Computed values

## Co1 Fe6 Mn1 in P4/mmm, #123, -1.5% uniaxial strain along [001]
PBEsol results
magnetic moment per atom: 1.99 Bohr magnetons per atom

## cubic quadruple perovskite LaMn7O12, at 4 GPa
PBEsol results
magnetic moment per atom: 1.33 Bohr magnetons per atom
measured: LaMn7O12 (C2/m): net moment 0.2 μB/atom (a remanent moment, at a low temperature, by magnetisation measurements, on a polycrystal)

## Co3 Mo1 in I4/mmm, #139, on the lattice of MoPt3
LDA results
magnetic moment per atom: 0.64 Bohr magnetons per atom

## Al1 Fe1 Pt1 in P6_3/mmc, #194
HSE06 results
magnetic moment per atom: 1.08 Bohr magnetons per atom

## Co10 Mn8 Ni1 Pd1 in I4/mmm, #139, at 5 GPa
PBEsol results
magnetic moment per atom: 1.66 Bohr magnetons per atom

## Ag1 Se2 Tm1 in P-42_1m, #113
HSE06 results
magnetic moment per atom: 0.50 Bohr magnetons per atom

## Ca2 Co3 Zn1 in R-3m, #166
PBEsol results
magnetic moment per atom: 0.53 Bohr magnetons per atom

## Al2 Cr1 Ni3 in Cmmm, #65, spins up-up-down
LDA results
magnetic moment per atom: 0.19 Bohr magnetons per atom

## α-bismuth iron oxide, +1.8% shear strain between [1-100] and [11-20]
r2SCAN+rVV10 results
magnetic moment per atom: 0.00 Bohr magnetons per atom
measured: BiFeO3 (perovskite): saturation moment per atom 0.01 μB (in a saturating field, 5 K, weak ferromagnetism of canted antiferromagnet, epitaxial film, SQUID magnetometry)

## Rh3NiGa2 in P-3m1, -2% uniaxial strain along [1-100]
r2SCAN results
magnetic moment per atom: 0.29 Bohr magnetons per atom

## GdAg2In in Fm-3m, +4.5% shear strain between [110] and [001]
PBEsol results
magnetic moment per atom: 1.78 Bohr magnetons per atom

## L10 NiPt, -1.2% biaxial strain in the (100) plane
r2SCAN-L results
magnetic moment per atom: 0.54 Bohr magnetons per atom
measured: unstrained Ni0.5Pt0.5 (alloy, Fm-3m): saturation moment per atom 0.22 μB (average moment per atom)

## Ni1 O8 Ta3 in Cm, #8
HSE06 results
magnetic moment per atom: 0.17 Bohr magnetons per atom

## U3O8 (uranous-uranic oxide) in Cmmm, #65, started as Cmmm
optB86b-vdW+U results
magnetic moment per atom: 0.18 Bohr magnetons per atom

## Ag3 Sc3 Se8 V1 in R-3m, #166
PBEsol+SOC results
magnetic moment per atom: 0.08 Bohr magnetons per atom

## Te4 V5 in I4/m, #87, at 1.5 GPa
PBEsol results
magnetic moment per atom: 0.04 Bohr magnetons per atom

## Hf5TaVC3 in P3m1, at 4.5 GPa
r2SCAN results
magnetic moment per atom: 0.18 Bohr magnetons per atom

## Br1 Cl2 I1 Mn2 in Cm, #8, spins up-up-down
B3PW91 results
magnetic moment per atom: 0.56 Bohr magnetons per atom

## Cr2 N5 Nb2 Ta1 in Imm2, #44
PBEsol results
magnetic moment per atom: 0.46 Bohr magnetons per atom

## Mo1 Te4 V1 in P-3m1, #164, -1% biaxial strain in the (0001) plane
rev-vdW-DF2 results
magnetic moment per atom: 0.14 Bohr magnetons per atom

## Co2 Cu7 in P-31m, #162, on the lattice of Co2Pt7
LDA results
magnetic moment per atom: 0.38 Bohr magnetons per atom

## MnAuNiAl in Pmmm
HISS results
remark: not the ground state; doubtful: it relaxed to a cell whose proportions differ from the given one's by over 8%
magnetic moment per atom: 1.27 Bohr magnetons per atom

## Au1 Co1 Cu1 Ni2 in P4mm, #99, +0.8% biaxial strain in the (001) plane
HISS results
magnetic moment per atom: 0.75 Bohr magnetons per atom

## L10 CoPt in P4/mmm
WC results
magnetic moment per atom: 1.14 Bohr magnetons per atom
measured: net moment 1.2 μB/atom